Within DFT (r2SCAN), monoclinic TaNb3As2P2 [Cm] is found to have a volume of 16.7 Å³ per atom.
monoclinic V2TaNbC4 [C2/m] was studied in PET-OMat-S (machine-learned potential), where its volume equals 10.2 Å³ per atom.
Within DFT (PBEsol), orthorhombic ordered Ta0.5Nb0.5O2 [Cmmm] is found to have a volume of 11.7 Å³ per atom.
rhombohedral Sb [R-3m] ((10-10) biaxial strain, ε = -1.5%) was studied in DFT (PBEsol), where its volume equals 29.4 Å³ per atom. Experimentally, unstrained Sb (R-3m) has a volume of 29.99 Å³/atom (78 K, diffraction).
rhombohedral ordered InP0.8As0.2 [R3m] ((0001) biaxial strain, ε = -3%) was studied in MACE-MPA-0 (machine-learned potential), where its volume equals 26.2 Å³ per atom.
Within DFT (r2SCAN), chalcopyrite CuGaSe2 [I-42d] ((001) biaxial strain, ε = +1.2%) is found to have a volume of 22.1 Å³ per atom. As measured, unstrained CuGaSe2 (I-42d) has a volume of 21.76 Å³/atom (293 K, diffraction).
rhombohedral Co3NiSi8 [R-3m] ((0001) biaxial strain, ε = -2%) was studied in GFN1-xTB (tight binding), where its volume equals 13.7 Å³ per atom.
Within DFT (PBEsol), WMo3 [P2/m] (+0.75% biaxial strain in the (001) plane) is found to have a volume of 15.6 Å³ per atom.
Within DFT (PBEsol), Li4Cr3NiO8 [R-3m] (remark: not the ground state) is found to have a volume of 8.5 Å³ per atom.
Within DFT (PBEsol), hexagonal MnFeAs [P-62m] ((0001) biaxial strain, ε = -2%) is found to have a volume of 12.3 Å³ per atom. In experiments on unstrained MnFeAs (P-62m), the volume is 13.38 Å³/atom (diffraction).
tetragonal Cu2GaAlSe4 [I-4] was studied in PET-OMAD-S (machine-learned potential), where its volume equals 21.4 Å³ per atom.
YAl4N5 [R-3m] was studied in PET-OMat-S (machine-learned potential), where its volume equals 9.6 Å³ per atom.